Mn₂HgCdS₄ (P3m1, no. 156), at the lattice parameters of CdHgZn₂S₄ by PBEsol → largest on-site spin moment 4.050 Bohr magnetons
CuZr (P4/nmm, no. 129) by PBE → DOS near EF (about ±0.2 eV) 0.604 states/eV per atom, mean magnitude of the group velocity on the Fermi surface 4.819 10⁵ m/s
Hg₄CdSe₅ (I4̄m2, no. 119) by PET-OMat-S (machine-learned potential) → mean atomic volume 31 Å³ per atom
TiO2 (P3121), +3.6% biaxial strain in the (0001) plane by PBEsol → mean atomic volume 20 Å³ per atom [experimental value: unstrained TiO2 (P42/mnm): volume = 10.40 Å³/atom (diffraction)]
rhombohedral Sb2Se3 (R-3m) by PBE+D3(BJ) → single-crystal elastic constant C44 31.18 GPa
AlB2-type NbB2 (P6/mmm) by PBEsol (remark: without LO-TO splitting) → ω_max(Γ) 808 cm⁻¹
KLiNb2O6 (R32) by SevenNet-0 (machine-learned potential) → lowest zone-center optical phonon frequency (negative if imaginary) -216.5 cm⁻¹
BiAlSn₂O₆ (Fm3̄m, no. 225) by SevenNet-l3i5 (machine-learned potential) → mean atomic volume 13 Å³ per atom
Ruddlesden-Popper distrontium titanate by PBEsol → bulk modulus 138 GPa
Ru2IrNi (P2/m) by PBEsol → shortest Ni–neighbor distance in the first coordination shell 2.619 Å, first-shell Ni bond distance (max.) 2.654 Å
Ta₂W₂SSe₇ (P3m1, no. 156) by MACE-MPA-0 (machine-learned potential) (remark: doubtful: it includes the strain energy of another functional's geometry) → heat of formation -0.7 eV/atom
Mg₂SrCO (P3m1, no. 156) by SevenNet-l3i5 (machine-learned potential) → lowest zone-center optical phonon frequency (negative if imaginary) 127.1 cm⁻¹
scandium orthoaluminate (ScAlO₃) (R3c, no. 161) by HSE06 → calculated lowest direct bandgap 6.737 eV
rubidium iodide (RbI) (P6₃/mmc, no. 194), at 1 GPa, starting from the P63/mmc structure by PBE (remark: without LO-TO splitting) → ω_max(Γ) 96 cm⁻¹ [experimental value: RbI (Fm-3m): highest zone-centre phonon = 76 cm⁻¹ (film, far-infrared transmission)]
titanium monosilicide (TiSi) (Cmmm, no. 65), (100)-plane biaxial strain: +2.4% by PET-OMAD-S (machine-learned potential) → mean atomic volume 14 Å³ per atom
Zn₂Ta (Fd3̄m, no. 227) by MACE-MPA-0 (machine-learned potential) (remark: without LO-TO splitting) → ω_max(Γ) 306 cm⁻¹
Fe2IrNi5 (I4/mmm), at 8 GPa by optB88-vdW → DOS near EF (about ±0.2 eV) 0.895 states/eV per atom, near-EF spin polarization -33.34 %, largest on-site spin moment 2.847 Bohr magnetons
ReWS₃Se (P3m1, no. 156) by PBE+D3(BJ) → mean atomic volume 18 Å³ per atom
BiKF₄ (Cmmm, no. 65) by SevenNet-l3i5 (machine-learned potential) → bulk modulus 27 GPa
Al₂CoRu (P4/mmm, no. 123) by PBEsol (remark: without LO-TO splitting) → ω_max(Γ) 387 cm⁻¹
CuGaSTe (I212121), -1.6% biaxial strain in the (010) plane by PBE → first-shell Te bond distance (max.) 2.612 Å, strain perpendicular to the (010) plane 1.830 %
Ge₃SiO₈ (Pmmm, no. 47) by PBE → energy difference ΔE with respect to the Immm ordered configuration 9.576 meV per atom
rock-salt tin antimonide (Fm3̄m, no. 225) by PET-OMat-S (machine-learned potential) → mean atomic volume 29 Å³ per atom [experimental value: volume = 28.79 Å³/atom (diffraction)]
ScGe₂SbTe₅ (P3m1, no. 156), -0.5% uniaxial strain parallel to [112̄0] by rev-vdW-DF2 → calculated lowest direct bandgap 0.407 eV
HgZnTe2 (P-4m2), -4.5% uniaxial strain along [001], other dimensions held by Stillinger-Weber (force field) → lowest zone-center optical phonon frequency (negative if imaginary) 67.30 cm⁻¹
Zn₃CdS₂Te₂ (Cmm2, no. 35) by PBEsol → heat of formation -0.5 eV/atom
ZrAl₂SrO₆ (P4/mmm, no. 123), P = 4 GPa by PBE → mean atomic volume 10 Å³ per atom
Hf₂N₂ClBr, freestanding sheet by HSE06@PBE (remark: doubtful) → valence band maximum below the vacuum level 7.0 eV
MoWNb₂S₈ (P3m1, no. 156), (0001)-plane biaxial strain: +1% by r2SCAN+D3(BJ) (remark: doubtful) → DOS near EF (about ±0.4 eV) 0.345 states/eV per atom
bismuth antimonate (BiSbO₄) (P4̄m2, no. 115) by PBE → mean atomic volume 13 Å³ per atom [experimental value: BiSbO4 (C2/c): volume = 12.86 Å³/atom (293 K, diffraction)]
titanium disulphide (TiS₂), freestanding sheet by HSE06 → calculated band-gap energy 0.8 eV
Mo₂Co (Fmmm, no. 69) by MACE-MPA-0 (machine-learned potential) → bulk modulus 241 GPa